Simulation summary

PdNiSn2 [P-3m1] was studied in HSE06, where its computed E_gap equals 0.00 eV. Within r²SCAN, the Si_{P} defect in a sheet of MgPSe3 (7.14% Si substitution) is found to have a thickness between the outermost atoms of 3.504 angstrom, an average nearest-neighbor distance at the 4-coordinate dopant site of 2.245 angstrom and a relative variation of the area per atom of -0.042 %. The (10-10) surface of Ca3N2 [R-3c] (7.1 Å film) was studied in PBEsol, where its CBM depth below vacuum equals 2.20 eV. Within HSE06, tetragonal ordered Mg0.2Cd0.8O(100) [I-4, No. 82] (film thickness 11.8 Å) (remark: doubtful: it includes the strain energy of another functional's geometry) is found to have a specific surface energy of 1.59 J m-2. The neutral Vac_{Cu} defect in hexagonal CuGe [P63/mmc, No. 194] (32-site supercell) was studied in PBEsol, where its density of electronic states g(E) within roughly 0.4 eV on either side of the Fermi level equals 0.325 states/eV per atom. The neutral Vac_{Au} defect in rhombohedral Rb3K2AuBi2 [R-3m, No. 166] (32-site supercell) was studied in AM05, where its computed energy gap between occupied and unoccupied states equals 0.000 eV. alpha-CTa2 was studied in r²SCAN, where its formation energy equals -0.72 eV atom⁻¹. As measured, it has a formation enthalpy of -51 kcal/mol (298 K). Within optB86b-vdW, HfZrCGe [P-6m2] is found to have a density of electronic states g(E) within roughly 0.4 eV on either side of the Fermi level of 0.368 states/eV per atom. tetragonal La2AgCu [P4/mmm, No. 123] was studied in PBEsol, where its formation energy equals -0.15 eV atom⁻¹. Within r²SCAN+D4+SOC, the neutral Vac_{In} defect (site 3 of 4) in trigonal In4Ga2Se5S [P3m1, No. 156] (36-atom cell, μ_i = μ_i(pure element)) (remark: doubtful) is found to have a defect formation energy of 2.96 eV. Within PBEsol, tetragonal TiTaWAl [P4mm, No. 99] is found to have a C13 of 126.2 GPa, a C33 of 247.9 GPa, a C44 of 90.15 GPa, a Hill-averaged Poisson ratio of 0.303, an aggregate compressional wave velocity V_P of 5.010 km/s and a v_t (polycrystal) of 2.664 km/s. tetragonal Pt4ZnAl3(100) [I4/mmm, No. 139] (film thickness 8.0 Å) was studied in HSE06, where its workfunction equals 4.72 eV. Within r²SCAN+D4, the Sb_{Se} defect (site 2 of 2) in orthorhombic CdZnSeTe [I212121, No. 24] (substitution level 1/8) (remark: doubtful) is found to have a substitution energy E_sub of 2.08 eV. Within HSE06, the Ag_{Y} defect in scheelite-type YVO4 [I41/a, No. 88] (substitution level 1/4) is found to have a computed widest DOS gap near the Fermi level E_F of 2.559 eV, a computed energy gap between occupied and unoccupied states of 1.557 eV, a total spin moment per cell of 2 μ_B and a largest atomic spin magnetic moment of 0.722 μ_B. Experimentally, undoped YVO4 (zircon, I41/amd) has a band gap of 3.8 eV (single crystal, optical absorption and reflectance). Within WC, a neutral Al vacancy (site 2 of 3) in InAl3P2As2 [Pm] (32-atom cell, from the pure elements) (remark: doubtful: it includes the strain energy of another functional's geometry) is found to have a defect formation energy of 3.28 eV. The Zn_{Cu} defect in tetragonal Rb2Cu2TiS4 [P42/mcm, No. 132] (substitution level 1/8) was studied in r²SCAN, where its computed widest DOS gap near the Fermi level E_F equals 1.649 eV and its computed energy gap between occupied and unoccupied states equals 0.045 eV. Experimentally, undoped Rb2Cu2TiS4 (P42/mcm) has a band gap of 2.19 eV (optical absorption).